DFT results

Compound  Space group  Case  Functional  Remark  Volume [Å³/atom]  experiment
ordered W0.75Mo0.25O3  I4mm, No. 107  -  r²SCAN  -  14.0  -
cubic perovskite SrZrO3  -  -  CHGNet 0.3.0 (machine-learned potential)  -  14.8  SrZrO3 (Pnma): volume 13.79 Å³/atom (diffraction)
polar orthorhombic HfO2  Pca2_1, No. 29  at 10 GPa  MACE-MPA-0 (machine-learned potential)  -  10.8  HfO2 (P21/c) at ambient pressure: volume 11.53 Å³/atom (diffraction)
BaSrZr2O6  P4/mmm, No. 123  at 4.5 GPa  PBEsol  -  13.9  -
Ge2Ga2Te5  P-3m1  -  rev-vdW-DF2  -  27.2  -
Ba2YPaO6  Fm-3m, No. 225  at 2.5 GPa  PET-MAD-S 1.6+D3(BJ) (machine-learned potential)  -  16.5  -
Ag2CuSn  Pmn2_1, No. 31  (100)-plane biaxial strain: -1.6%  PBEsol  -  16.5  -
RuPdNi2Ge4  Pm, No. 6  (001)-plane biaxial strain: +1%  MACE-MPA-0 (machine-learned potential)  -  15.0  -
Bi2S3  R-3m, No. 166  -  PBE+D3(BJ)  -  25.5  Bi2S3 (Pnma): volume 25.35 Å³/atom (diffraction)
Fe4N  Pm-3m, No. 221  under uniaxial strain of +0.5% in the [001] direction  PBEsol  doubtful  10.2  unstrained Fe4N (P-43m): volume 10.89 Å³/atom (diffraction)
BiRuO3  R3c, No. 161  -  PBEsol  -  11.8  -
Hf2Zr5N7  R-3m, No. 166  -  PBE  -  12.0  -